Simulation summary

TPSS predicts that Y4Hf3SnO14 (space group R-3m, #166) has an enthalpy of formation of -3.39 eV atom⁻¹.
SCAN gives a sheet of 24H-CdI2 (space group P3m1) (2 layers) an electron affinity of 3.86 eV.
DFT-PBEsol gives P substituting for O in Bi2O2Te (space group I4/mmm) (25% P) (remark: doubtful) a density of electronic states g(E) within roughly 0.4 eV on either side of the Fermi level of 0.381 states/eV per atom.
SCAN predicts that a freestanding sheet of Ga2TeSe (space group P6_3mc, #186) (2-layer slab) (remark: doubtful) has an electron affinity of 4.43 eV.
DFT-PBEsol predicts that Hf3ZrNb4N8 (space group P-6m2, #187) has an enthalpy of formation of -1.56 eV atom⁻¹.
DFT-PBE predicts that a (11-20) film of GaAlPSb (about 8 Å thick (on the ordered crystal's own axes)) has a cell parameter a of 6.847 Å, a b-axis lattice constant of 7.175 Å, a ⟨dNN⟩ of 2.436 Å and an out-of-plane distance between the outermost atoms of 7.307 Å.
rev-vdW-DF2 gives HfPtS2Se2 (space group Pm, #6) a bulk modulus of 38 GPa.
DFT-PBEsol gives GeSiO4 (space group C222_1, #20) an average volume per atom of 14.6 Å^3/atom.
PBE+D3 gives BiSb3 (space group Fm-3m) (remark: doubtful: it includes the strain energy of another functional's geometry) a mixing energy relative to Sb and Bi in the Im-3m structure of 4.721 meV atom⁻¹.
rev-vdW-DF2 predicts that GeBiSbTe4 (space group R3m) has an average volume per atom of 31.7 Å^3/atom.
HSE06@PBE gives a freestanding sheet of AsSbSe2Te (space group R3m, #160) (3-layer slab) (remark: doubtful) an IP of 5.32 eV.
BLYP+D3(BJ) predicts that the (001) SnS2 surface (space group Fd-3m, #227) (slab thickness = 10.6 Å) (remark: doubtful: it includes the strain energy of another functional's geometry) has a surface energy of 0.60 J/m².
DFT-PBEsol gives the (010) PbBi surface (space group P2_1/m, #11) (slab thickness = 13.4 Å) a density of electronic states g(E) within roughly 0.2 eV on either side of the Fermi level of 0.500 states/eV per atom.
PBE+D3(BJ) gives the (110) Li2ClBr surface (space group P4/mmm, #123) (slab thickness = 21.4 Å) an IP of 6.86 eV.
DFT-PBE gives TaSi4C5 (space group P3m1, #156) a density of electronic states g(E) within roughly 0.4 eV on either side of the Fermi level of 0.215 states/eV per atom.
rSCAN gives the (001) Li2PtF6 surface (space group P4_2/mnm, #136) (slab thickness = 13.7 Å) (remark: doubtful: it includes the strain energy of another functional's geometry) a surface energy of 0.39 J/m².
DFT-PBEsol gives the (010) surface of Au2O3 (space group Fdd2) (9.6 Å film) an IP of 6.55 eV.
non-SCC DFTB+LJ (tight binding) gives a neutral sulfur-on-molybdenum antisite defect in 2H-MoS2 (24-atom supercell) a calculated largest eigenvalue gap in the neighborhood of the Fermi level of 0.343 eV and a calculated E_gap (HOMO-LUMO) of 0.096 eV.
PBE+D3(BJ) predicts that ZrSn3O8 (space group I-42m, #121) has an average volume per atom of 11.6 Å^3/atom.
MACE-MPA-0 (machine-learned potential) predicts that BiSb3STe3Se2 (space group Cm, #8) (remark: doubtful: it includes the strain energy of another functional's geometry) has an enthalpy of formation of -0.14 eV atom⁻¹.
DFT-PBEsol predicts that a neutral missing titanium atom (site 4 of 4) in Ti2SiGe (space group P2_1/m, #11) (32-atom supercell) has a density of electronic states g(E) within roughly 0.4 eV on either side of the Fermi level of 0.489 states/eV per atom.
DFT (r2SCAN) predicts that Mn substituting for Cd in NaCdO2 (space group R-3m) (25% Mn) has a net μ_spin per cell of 1 μB and a largest atomic spin magnetic moment of 2.766 μB.
DFT-PBEsol gives a neutral missing indium atom (next to 1 P and 3 Sb) in In3AlP2Sb2 (space group R3m, #160) (32-atom cell, chemical potentials of the pure elements) (remark: doubtful) an E_form of 1.15 eV.
DFT-PBEsol gives a sheet of WTe2 an electron affinity of 3.54 eV.
HSE06@PBE gives the (11-20) alpha-LiGaO2 surface (slab thickness = 8.7 Å) a calculated minimum direct band gap of 4.411 eV. Experimentally, bulk LiGaO2 (Pna21) has a band gap of 5.6 eV (powder, optical band gap).
rVV10 gives a neutral Se vacancy (next to 3 Bi) in MnBi2Se2Te2 (space group P1) (28-atom cell) a net μ_spin per cell of 0.000 μB and a largest atomic spin magnetic moment of 4.205 μB.
DFT-PBEsol gives the (100) TaMnGe4 surface (space group C2/m, #12) (slab thickness = 16.3 Å) (remark: doubtful: it includes the strain energy of another functional's geometry) a surface energy of 1.14 J/m².
DFT-PBE predicts that the (100) surface of ZrSe2 (space group Pca21) (6.7 Å film) (remark: doubtful: it includes the strain energy of another functional's geometry) has a surface energy of 0.70 J/m².
hybrid DFT (HSE06) gives the (001) surface of diamond-cubic Ge (space group Fd-3m) (8.6 Å film, hydrogen-capped) a calculated bandgap of 1.83 eV.
BLYP gives the (001) surface of alpha-cristobalite-like CO2 (space group P41212) (4.2 Å film) an IP of 8.97 eV.
DFT-PBEsol predicts that a freestanding sheet of As2S3 (space group P2_1/c, #14) (2-layer slab) has an electron affinity of 4.13 eV.
TPSS gives Y3Sc2InN6 (space group Cm, #8) a hole effective mass mh* harmonically averaged over directions of 0.399 m_e.